compound & space group & system & theory & remark & result & lab value \\
\hline
Mg$_2$TaAlB$_8$ & P6/mmm & neutral vacant aluminum site, 48-atom cell & r2SCAN & - & mean outward shift of the defect site's first shell of neighbours -0.019 Å; largest shift of a host atom 0.094 Å & - \\
CsPbInBr$_6$ & P312 & - & SevenNet-l3i5 (machine-learned potential) & - & shear modulus (Hill average) 3.39 GPa; Young's modulus (Hill average) 8.89 GPa; elastic constant C11 17.93 GPa; elastic constant C12 10.98 GPa; elastic constant C13 5.03 GPa; elastic constant C33 6.55 GPa & - \\
Ir$_3$Si$_2$ & P-3m1 & (11-20) surface plane, 7.9 Å film & r²SCAN+SOC & - & surface energy 2.3 J/m² & - \\
rutile SnO2 & P42/mnm & Se substituting for O, 6.25% Se & DD-RSH-CAM+SOC & - & calculated widest gap near the Fermi level 2.514 eV; calculated gap between filled and empty levels 2.514 eV & SnO2 (P42/mnm): band gap = 3.7 eV (n-type) \\
Sr$_2$SiO$_4$ & P2$_1$/m & (100) surface plane, 10.4 Å film & PBEsol & - & calculated band gap 3.5 eV & - \\
MgCd$_2$Y$_4$Ag & I4mm & - & PBEsol & - & volume 25 Å³ per atom & - \\
RuNiAl2 & P4/mmm & - & r2SCAN & - & calculated band gap 0.0 eV & - \\
ZrTiSnS$_6$ & R3 & freestanding sheet, 2 layers & rVV10 & doubtful: the cells may differ in a second way, such as a distortion that only some of them made, so their differences needn't come from the stated change & cleavage energy 0.4 J/m² & - \\
CaNiCN & P4/nmm & (100) surface plane, 6.8 Å film & LDA & - & calculated band gap 0.0 eV & - \\
Cu3P2O8 & R3 & - & PBEsol+U & not the ground state & largest spin moment on one atom 0.711 μB & Cu3P2O8 (P-1): ordered moment = 0.68 μB (for Cu) \\
Ta2Ni3Al & P63/mmc & (10-10) surface, 12.6 Å film & PBEsol & - & density of states within about 0.2 eV of the Fermi level 1.338 states/eV per atom & - \\
BiInTe$_3$ & P2$_1$/m & freestanding sheet, 2 layers & HISS & - & electron affinity 4.5 eV & - \\
Mo$_3$VSe$_7$Te & Cm & substitutional iodine on the selenium site (site 3 of 5), 1 in 28 & r²SCAN+SOC & doubtful: it includes the strain energy of another functional's geometry & substitution energy 0.6 eV & - \\
Zr$_5$In & Cmmm & (010) surface plane, 13.6 Å film & LDA & - & density of states within about 0.2 eV of the Fermi level 1.473 states/eV per atom & - \\
6R-TaS$_2$ & - & substitutional antimony on the sulfur site (site 1 of 4), 1 in 16 & PBEsol+D3(BJ) & doubtful: the cells may differ in a second way, such as a distortion that only some of them made, so their differences needn't come from the stated change & density of states within about 0.4 eV of the Fermi level 0.493 states/eV per atom & - \\
Pt$_2$Cu$_3$ & P4$_2$/m & (110) surface plane, 8.2 Å film & vdW-DF-C09 & - & work function 4.8 eV & - \\
TiNbMoAl$_5$ & P4/mmm & - & rev-vdW-DF2 & - & density of states within about 0.4 eV of the Fermi level 0.623 states/eV per atom & - \\
CoC4N2H8O4 & C2/m & sheet, 1 layer & rVV10 & - & largest spin moment on one atom 2.563 μB & - \\
Zr2Sn & Pnma & (001) surface, 13.7 Å film & HSE06 & - & work function 3.2 eV & - \\
Ir$_2$Al$_3$ & P-3m1 & neutral krypton interstitial, 45-atom cell, Al-rich & PET-OMat-S (machine-learned potential) & - & formation energy 3.6 eV & - \\
Sr$_3$Ir$_4$Sn$_4$ & I-42m & neutral hydrogen interstitial, 33-atom cell & HSE06 & - & density of states within about 0.4 eV of the Fermi level 0.378 states/eV per atom & - \\
Bi$_2$Te$_2$Se & P2$_1$/m & (010) surface plane, 6.5 Å film & r2SCAN & doubtful: the cell's symmetry or starting geometry may have kept it from a lower structure & surface energy 0.3 J/m² & - \\
BaLa$_2$Co & P-3m1 & - & r2SCAN & - & bulk modulus 21 GPa & - \\
ordered K$_{0.5}$Na$_{0.5}$TaS$_3$ & Cm & - & PBEsol & doubtful: the gap is so narrow that the bands may be inverted & hole mass (harmonic mean over directions) 0.621 m_e & - \\
Y5Co2Si & Fmmm & Ca substituting for Y (5-fold site), 1 in 20 & PBEsol & - & substitution energy 0.6 eV & - \\
Al$_{4}$As$_{2}$GaInSb$_{4}$ & Cm & - & PET-OMAD-S (machine-learned potential) & - & formation energy -0.2 eV per atom & - \\
TiV$_2$ & I4/mmm & (110) surface plane, 10.7 Å film & r2SCAN & - & mean distance to the nearest neighbour 2.464 Å; distance between the film's outermost nuclei 8.589 Å; shortest distance between two atoms 2.350 Å & - \\
CsBiSTe & R3m & - & PBEsol & - & bulk modulus 33 GPa & - \\
PdNiSb & F-43m & (110) surface plane, 4.1 Å film & TM & - & density of states within about 0.2 eV of the Fermi level 0.741 states/eV per atom & - \\
Pd6AuZn2 & Fmmm & - & PBEsol & - & lowest optical phonon at the zone centre (negative if imaginary) 85.30 cm⁻¹ & - \\
HfSi$_3$Ge$_3$C$_7$ & Cm & - & GW (G₀W₀@r²SCAN) & - & calculated band gap 2.2 eV & - \\
ordered Mg$_{0.6}$Hg$_{0.4}$Se & I-4m2 & (100) surface plane, 6.4 Å film & MS1 & - & ionization energy 5.2 eV & - \\